DFT results

Task: estimate the r2SCAN+rVV10 shifted to the HSE06 gap result for BaAl2Te4 [I422].
Answer: refractive index in the long-wavelength limit 2.53, optical permittivity ε_opt 6.41, n(589 nm) 2.73, long-wavelength birefringence 0.163, 589 nm birefringence 0.212 and lowest photon energy with direct absorption coefficient α_dir ≥ 1 μm⁻¹ 3.15 eV

Q: What does r2SCAN+U+rVV10 shifted to the HSE06 gap give for Cl8 Fe2 Na1 Rb1 [C2/m, monoclinic]?
A: The refractive index in the long-wavelength limit is 1.71, the optical permittivity ε_opt is 2.92, the n(589 nm) is 1.76, the long-wavelength birefringence is 0.036, the 589 nm birefringence is 0.044 and the Abbe number Vd is 16.

In the lab, Pb2ScTaO6 (perovskite) shows a refractive index of 2.589 (single crystal, at 457 nm, prism critical angle).
Q: What does r2SCAN shifted to the HSE06 gap give for cubic Pb2ScTaO6 [Fm-3m, cubic]?
A: The refractive index in the long-wavelength limit is 2.42, the optical permittivity ε_opt is 5.87, the n(589 nm) is 2.52, the Abbe number Vd is 19, the lowest photon energy with direct absorption coefficient α_dir ≥ 1 μm⁻¹ is 3.67 eV and the calculated excess of the optical onset over the energy gap is 0.02 eV.

Task: estimate the r2SCAN shifted to the HSE06 gap with spin–orbit coupling result for Br1 Cl1 Pb1 [R-3m, rhombohedral].
Answer: refractive index in the long-wavelength limit 2.17, optical permittivity ε_opt 4.69, n(589 nm) 2.28, long-wavelength birefringence 0.124, 589 nm birefringence 0.146 and Abbe number Vd 13

Task: estimate the r2SCAN shifted to the HSE06 gap result for O6 Pt1 Rh1 Sn1 [P42nm, tetragonal].
Answer: refractive index in the long-wavelength limit 3.26, optical permittivity ε_opt 10.6, n(589 nm) 1.83, long-wavelength birefringence 0.188, 589 nm birefringence 0.701 and lowest photon energy with direct absorption coefficient α_dir ≥ 1 μm⁻¹ 1.49 eV

Task: estimate the r2SCAN shifted to the HSE06 gap result for Ba4Sr2Y3Sb3O18 [P1].
Answer: refractive index in the long-wavelength limit 1.91, optical permittivity ε_opt 3.65, n(589 nm) 1.94, long-wavelength birefringence 0.010, 589 nm birefringence 0.010 and Abbe number Vd 47

Task: estimate the r2SCAN+rVV10 shifted to the HSE06 gap result for Ag1 Br5 [P21/m, monoclinic].
Answer: refractive index in the long-wavelength limit 2.32, optical permittivity ε_opt 5.39, n(589 nm) 2.73, long-wavelength birefringence 0.941, 589 nm birefringence 1.443 and lowest photon energy with direct absorption coefficient α_dir ≥ 1 μm⁻¹ 2.67 eV

Task: estimate the r2SCAN+rVV10 shifted to the HSE06 gap result for Br2 Cl3 Pu2 [C2/m, monoclinic].
Answer: refractive index in the long-wavelength limit 2.78, optical permittivity ε_opt 7.71, n(589 nm) 2.14, long-wavelength birefringence 1.342, 589 nm birefringence 0.490 and lowest photon energy with direct absorption coefficient α_dir ≥ 1 μm⁻¹ 0.71 eV

Task: estimate the r2SCAN shifted to the HSE06 gap result for Bi2 Cd1 O2 Se2 [P42/nmc, tetragonal].
Answer: refractive index in the long-wavelength limit 2.94, optical permittivity ε_opt 8.62, n(589 nm) 3.38, long-wavelength birefringence 0.187, 589 nm birefringence 0.428 and lowest photon energy with direct absorption coefficient α_dir ≥ 1 μm⁻¹ 2.13 eV

Q: What does r2SCAN+rVV10 shifted to the HSE06 gap give for Au1 Rb1 Se3 Th1 [Cmcm, orthorhombic]?
A: The refractive index in the long-wavelength limit is 2.53, the optical permittivity ε_opt is 6.42, the n(589 nm) is 2.75, the long-wavelength birefringence is 0.216, the 589 nm birefringence is 0.280 and the lowest photon energy with direct absorption coefficient α_dir ≥ 1 μm⁻¹ is 2.62 eV.

Task: estimate the r2SCAN+rVV10 shifted to the HSE06 gap result for In1 Pb2 S6 U1 [R3, rhombohedral].
Answer: refractive index in the long-wavelength limit 2.82, optical permittivity ε_opt 7.95, n(589 nm) 3.19, long-wavelength birefringence 0.106, 589 nm birefringence 0.147 and lowest photon energy with direct absorption coefficient α_dir ≥ 1 μm⁻¹ 2.31 eV

Q: What does r2SCAN+rVV10 shifted to the HSE06 gap give for Ca5Sb2Te2 [Cmce]?
A: The refractive index in the long-wavelength limit is 2.88, the optical permittivity ε_opt is 8.29, the n(589 nm) is 3.49, the long-wavelength birefringence is 0.140, the 589 nm birefringence is 0.477 and the lowest photon energy with direct absorption coefficient α_dir ≥ 1 μm⁻¹ is 1.72 eV.

When AgInS2 (chalcopyrite, I-42d) is measured, the refractive index is 2.5.
Task: estimate the r2SCAN shifted to the HSE06 gap result for orthorhombic AgInS2.
Answer: refractive index in the long-wavelength limit 2.45, optical permittivity ε_opt 5.98, n(589 nm) 2.65, long-wavelength birefringence 0.024, 589 nm birefringence 0.076 and lowest photon energy with direct absorption coefficient α_dir ≥ 1 μm⁻¹ 1.68 eV

Experimentally, Ba1 S1 (Fm-3m) has a refractive index of 2.155 (at 589 nm). Experimentally, Ba1 S1 (rock-salt, Fm-3m) has an electronic permittivity of 4.64.
Task: estimate the r2SCAN+rVV10 shifted to the HSE06 gap result for Ba1 S1 [P63/mmc, hexagonal].
Answer: refractive index in the long-wavelength limit 2.13, optical permittivity ε_opt 4.56, n(589 nm) 2.23, long-wavelength birefringence 0.074, 589 nm birefringence 0.115 and Abbe number Vd 14

Task: estimate the r2SCAN+rVV10 shifted to the HSE06 gap result for H10 O8 Se1 [P-421c, tetragonal].
Answer: refractive index in the long-wavelength limit 1.51, optical permittivity ε_opt 2.29, n(589 nm) 1.52, long-wavelength birefringence 0.052, 589 nm birefringence 0.053 and Abbe number Vd 66

Q: What does r2SCAN shifted to the HSE06 gap give for Al1 O5 Os1 Sr1 [C2/c, monoclinic]?
A: The refractive index in the long-wavelength limit is 2.27, the optical permittivity ε_opt is 5.14, the n(589 nm) is 2.56, the long-wavelength birefringence is 0.537, the 589 nm birefringence is 0.966 and the lowest photon energy with direct absorption coefficient α_dir ≥ 1 μm⁻¹ is 2.70 eV.

Task: estimate the r2SCAN shifted to the HSE06 gap result for Ba2 Er1 O6 Sb1 [Fm-3m, cubic] (remark: 4f levels left out).
Answer: refractive index in the long-wavelength limit 1.93, optical permittivity ε_opt 3.73, n(589 nm) 1.96, Abbe number Vd 47, lowest photon energy with direct absorption coefficient α_dir ≥ 1 μm⁻¹ 6.09 eV and calculated excess of the optical onset over the energy gap 0.53 eV

Q: What does r2SCAN+rVV10 shifted to the HSE06 gap give for H2 Np1 O6 P2 [C2/m, monoclinic]?
A: The refractive index in the long-wavelength limit is 1.68, the optical permittivity ε_opt is 2.82, the n(589 nm) is 1.70, the long-wavelength birefringence is 0.079, the 589 nm birefringence is 0.085 and the Abbe number Vd is 50.

Q: What does r2SCAN+rVV10 shifted to the HSE06 gap give for Ag2 Cd1 S1 Sn1 Te3 [Cm, monoclinic]?
A: The refractive index in the long-wavelength limit is 3.08, the optical permittivity ε_opt is 9.51, the n(589 nm) is 3.14, the long-wavelength birefringence is 0.160, the 589 nm birefringence is 0.774 and the lowest photon energy with direct absorption coefficient α_dir ≥ 1 μm⁻¹ is 0.71 eV.

Q: What does r2SCAN+rVV10 shifted to the HSE06 gap give for C8H24F6N7NiP [P-1]?
A: The refractive index in the long-wavelength limit is 1.57, the optical permittivity ε_opt is 2.48, the n(589 nm) is 1.59, the long-wavelength birefringence is 0.167, the 589 nm birefringence is 0.184 and the Abbe number Vd is 53.

Task: estimate the r2SCAN+rVV10 shifted to the HSE06 gap result for K2PuCl6 [P-1].
Answer: refractive index in the long-wavelength limit 1.72, optical permittivity ε_opt 2.97, n(589 nm) 1.76, long-wavelength birefringence 0.040, 589 nm birefringence 0.050 and Abbe number Vd 26

Q: What does r2SCAN shifted to the HSE06 gap give for Ba4 Ir3 Nb1 O12 [R-3m, rhombohedral]?
A: The refractive index in the long-wavelength limit is 2.66, the optical permittivity ε_opt is 7.06, the n(589 nm) is 2.70, the long-wavelength birefringence is 0.854, the 589 nm birefringence is 1.439 and the lowest photon energy with direct absorption coefficient α_dir ≥ 1 μm⁻¹ is 1.67 eV.

Task: estimate the r2SCAN shifted to the HSE06 gap result for La2SiO4(CN2) [P-1].
Answer: refractive index in the long-wavelength limit 1.90, optical permittivity ε_opt 3.63, n(589 nm) 1.94, long-wavelength birefringence 0.272, 589 nm birefringence 0.299 and Abbe number Vd 38

Q: What does r2SCAN shifted to the HSE06 gap give for Ba1 H3 N3 Na1 O6 P3 [C2/m, monoclinic]?
A: The refractive index in the long-wavelength limit is 1.66, the optical permittivity ε_opt is 2.75, the n(589 nm) is 1.67, the long-wavelength birefringence is 0.034, the 589 nm birefringence is 0.035 and the Abbe number Vd is 69.